According to PBEsol, tetragonal barium copper tin oxide (BaCuSnO4) in I4mm, no. 107 (at 5 GPa) has a cell volume per atom of 13.1 A^3/atom.
According to PBEsol, rhombohedral lithium tantalum niobium oxide (Li2TaNbO6) in R-3, no. 148 (-3.6% uniaxial strain along [0001], other dimensions held) has an effective mass of electrons of 0.63 m_0.
According to HSEsol, Pb4SSe2Te in Pmm2 has a calculated energy band gap of 0.52 eV.
According to LDA, orthorhombic indium silver oxide (InAg3O2) in Cmme, no. 67 has a N(E) within ~0.4 eV of EF of 0.160 states/eV per atom.
At the r2SCAN level, hexagonal GeSnO4 in P6_3mc, no. 186 (on the lattice of GeTiO4) (remark: without LO-TO splitting) shows a highest optical phonon frequency at Γ of 1194 cm⁻¹.
At the PBEsol level, orthorhombic V-Sn compound VSn2 in Fddd, no. 70 (-0.8% uniaxial strain along [010]) shows a cell parameter a of 5.458 Å, a length of lattice vector b of 9.279 Å, a c-axis lattice parameter of 18.55 Å, a mass density of 8.156 g/cm^3, a mean distance to the closest neighbouring atom of 2.746 Å and a shortest Sn–X distance (X in the first shell) of 2.759 Å. When VSn2 (Fddd) is measured, a = 5.485, b = 9.488, c = 18.667 Å (diffraction, on the paper's own axes).
At the PBEsol level, orthorhombic palladium nickel silicide (Pd4Ni2Si3) in Amm2, no. 38 shows a cell parameter a of 3.458 Å, a length of lattice vector b of 10.61 Å, a c-axis lattice parameter of 6.305 Å, a mass density of 9.005 g/cm^3 and a mean distance to the closest neighbouring atom of 2.362 Å.
At the PBEsol level, monoclinic yttrium scandium indium nitride (YSc2In3N6) in C2/m, no. 12 shows an E_f of -0.88 eV per atom.
At the PBE level, rutile cobalt(II) fluoride shows a maximum site-projected spin moment of 2.539 μB. In experiments on it, the ordered moment is 2.57 μB (for Co, at a low temperature).
According to WC, orthorhombic Mn-Fe-Co compound Mn2FeCo in Pmm2, no. 25 (remark: doubtful) has a N(E) within ~0.2 eV of EF of 1.155 states/eV per atom and a Fermi velocity averaged over the Fermi surface of 2.724 10⁵ m/s.
According to PBE, hexagonal tantalum tungsten nitride (Ta2W3N5) in P-6m2, no. 187 has a mass density of 15.40 g/cm^3, a mean distance to the closest neighbouring atom of 2.206 Å, a cell parameter a of 2.908 Å, a c-axis lattice parameter of 14.48 Å and an average distance from the Ta site to its 6 nearest neighbors of 2.222 Å.
According to PBEsol, trigonal Cd2SSe in P3m1, no. 156 (-0.75% uniaxial strain along [0001]) has a strain energy Es of 0.320 meV per atom and a longitudinal stress in uniaxial tension (+) or compression (−) of -0.464 GPa.
According to PET-OMat-S+D3(BJ) (machine-learned potential), tetragonal copper lead tin selenide (Cu2PbSnSe4) in I-4, no. 82 has a lowest optical-branch frequency at the BZ center (negative for an imaginary mode) of 17.56 cm⁻¹.
At the PBEsol level, ZrSiO4 in R-3m (remark: without LO-TO splitting) shows a highest optical phonon frequency at Γ of 622 cm⁻¹. Measurements on ZrSiO4 (zircon, tetragonal, I41/amd) find a highest zone-centre phonon of 1008 cm⁻¹ (Raman spectroscopy).
According to PBE, orthorhombic germanium difluoride (GeF2) in P2_12_12_1, no. 19 (+3% uniaxial strain along [001]) has an effective mass of electrons of 1.15 m_0.
At the PBE level, tetragonal CaHfO2S in P4/mmm, no. 123 (at 3 GPa) shows a cell volume per atom of 16.8 A^3/atom.